When a 2D sheet of Br6CdNi2 (uniaxial ΔL/L_0 = +1% along the in-plane direction orthogonal to a shortest lattice vector) is calculated with PBEsol, the net moment is 0.44 μB/atom.
When VSn2S3Se3 [P3m1] (-2% biaxial strain in the (0001) plane) is calculated with LDA, the net moment is 0.11 μB/atom.
When Ga4Gd6Pt13 [Im-3m] is calculated with PBE+U, the net moment is 1.87 μB/atom.
When CaCoO6Si2 [C2/c] (ferromagnetically ordered) is calculated with HSEsol, the net moment is 0.30 μB/atom.
We ran LDA+U on CdO3V [Cmcm] (relaxed from Cmcm) and found that its net moment is 0.20 μB/atom. Measurements on CdO3V (Pnma) find a net moment of 0.2 μB/atom (roughly, at 2 K, by SQUID magnetometry, on a polycrystal).
We ran r2SCAN on Mn3P4O6F6 [I-43m] and found that its net moment is 0.26 μB/atom.
When V2Pt2SSe7 [P3m1] is calculated with LDA, the net moment is 0.21 μB/atom.
We ran PBEsol on CoAgCu [Imm2] and found that its net moment is 0.54 μB/atom.
We ran r2SCAN on SrRuO3 [I4/mcm] and found that its net moment is 0.41 μB/atom. In experiments on SrRuO3 (orthorhombic distorted perovskite (GdFeO3 type), Pnma), the saturation moment per atom is 0.28 μB (high-field magnetization).
When GeMnPd [P-62m] (with the lattice vectors of TiPdGe) is calculated with PBE, the net moment is 1.10 μB/atom. Experimentally, unstrained GeMnPd (P-62m) has a net moment of 1.17 μB/atom (at 6 K).
When γ′-GaNi3 (with the lattice vectors of Ni3Si) is calculated with rSCAN, the net moment is 0.23 μB/atom. As measured, GaNi3 (Pm-3m) has a saturation moment per atom of 0.029 μB (doped with 0.1 at.% Fe; printed per Fe atom, magnetization).
When Cr2MoO9 [P4/mmm] is calculated with PBE, the net moment is 0.06 μB/atom.
When AsSe4V [P-6m2] is calculated with LDA, the net moment is 0.14 μB/atom.
When LiHFePO5 [P-1] (spins ferromagnetic) is calculated with PBE, the net moment is 0.56 μB/atom.
We ran LDA on SeV [Cmcm] and found that its net moment is 0.00 μB/atom.
We ran PBEsol on Cu2O4SnZn [P-3m1] ((0001) in-plane biaxial strain of -2.4%, no out-of-plane cell relaxation) (remark: doubtful) and found that its net moment is 0.07 μB/atom.
We ran optB86b-vdW on perovskite RbMnF3 [Pm-3m] and found that its net moment is 0.00 μB/atom.
We ran PBE on Mn2STe [P21/m] and found that its net moment is 0.00 μB/atom.
When CoCu [Pmm2] (biaxial ε_∥ = -1.5%, (001) plane) is calculated with PBEsol, the net moment is 0.77 μB/atom.
When BiFeO3 [Pm-3m] is calculated with PBE, the net moment is 0.53 μB/atom. Experimentally, BiFeO3 (perovskite) has a saturation moment per atom of 0.01 μB (in a saturating field, 5 K, weak ferromagnetism of canted antiferromagnet, epitaxial film, SQUID magnetometry).
When Mn2PtPdNi4 [Pmmm] is calculated with PBEsol, the net moment is 1.15 μB/atom.
When Cr3Fe2LiO8 [R3m] is calculated with r2SCAN, the net moment is 0.64 μB/atom. Experiment gives Li0.5FeCr1.5O4 (alloy, spinel) a saturation moment per atom of 0.0786 μB.
When Co6Fe6NiPt [P4mm] (under 8 GPa) is calculated with LDA, the net moment is 1.94 μB/atom.
When IrCo3 [R-3m] is calculated with PBEsol, the net moment is 1.37 μB/atom.